First-principles data

r2SCAN run on Sr2TaNO3 in Cmcm, -3.6% biaxial strain in the (010) plane, other dimensions held (remark: without LO-TO splitting) finished: highest phonon wavenumber at q = 0 (without LO–TO splitting) = 1068 cm-1
PBEsol run on KMg4Sb3 in P4/mmm, at 2 GPa (remark: without LO-TO splitting) finished: highest phonon wavenumber at q = 0 (without LO–TO splitting) = 285 cm-1
PBEsol run on SrMg2H6 in P-31m, ε_biax = -1.5% in the (11-20) plane (remark: without LO-TO splitting) finished: highest phonon wavenumber at q = 0 (without LO–TO splitting) = 1341 cm-1
r2SCAN+D3(BJ) run on anatase (TiO2), uniaxial strain ∥ [100]: +1.5% (remark: without LO-TO splitting) finished: highest phonon wavenumber at q = 0 (without LO–TO splitting) = 633 cm-1; vs expt.: unstrained TiO2 (anatase, I41/amd): highest zone-centre phonon 639 cm⁻¹ (powder, Raman)
MACE-MPA-0+D3(BJ) (machine-learned potential) run on Ca2AsPS6 in R3, +1% biaxial strain in the (0001) plane (remark: without LO-TO splitting) finished: highest phonon wavenumber at q = 0 (without LO–TO splitting) = 512 cm-1
r2SCAN+D3(BJ) run on HfSn2S5Se in Cm, uniaxial strain ∥ [001]: -1.5% (remark: without LO-TO splitting) finished: highest phonon wavenumber at q = 0 (without LO–TO splitting) = 334 cm-1
r2SCAN+D3(BJ) run on InGa2TeSe2 in P3m1, +3.6% biaxial strain in the (0001) plane (remark: without LO-TO splitting) finished: highest phonon wavenumber at q = 0 (without LO–TO splitting) = 278 cm-1
PBEsol run on Cs5K3S2Se2 in Cm, +2.4% uniaxial strain along [100] (remark: without LO-TO splitting) finished: highest phonon wavenumber at q = 0 (without LO–TO splitting) = 173 cm-1
rVV10 run on ScAs3Se4Te2 in Cm (remark: without LO-TO splitting) finished: highest phonon wavenumber at q = 0 (without LO–TO splitting) = 251 cm-1
PBEsol run on Si4CGe3 in P3m1 (remark: without LO-TO splitting) finished: highest phonon wavenumber at q = 0 (without LO–TO splitting) = 701 cm-1
rev-vdW-DF2 run on Te2As2S in R-3m, under 4 GPa pressure (remark: without LO-TO splitting) finished: highest phonon wavenumber at q = 0 (without LO–TO splitting) = 230 cm-1
MACE-MPA-0+D3(BJ) (machine-learned potential) run on SrRhO6I in P312 (remark: without LO-TO splitting) finished: highest phonon wavenumber at q = 0 (without LO–TO splitting) = 606 cm-1
PBEsol run on CsRbH2Se2 in Pm (remark: without LO-TO splitting) finished: highest phonon wavenumber at q = 0 (without LO–TO splitting) = 2286 cm-1
PBEsol run on Sn3Pb3Si2 in P3m1 (remark: without LO-TO splitting) finished: highest phonon wavenumber at q = 0 (without LO–TO splitting) = 401 cm-1
rVV10 run on Li3PO4 in P-3m1 (remark: without LO-TO splitting) finished: highest phonon wavenumber at q = 0 (without LO–TO splitting) = 985 cm-1; vs expt.: Li3PO4 (Pnma): highest zone-centre phonon 1153 cm⁻¹ (powder, infrared absorption)
r2SCAN run on Ti2Sn in I4/mmm (remark: without LO-TO splitting) finished: highest phonon wavenumber at q = 0 (without LO–TO splitting) = 268 cm-1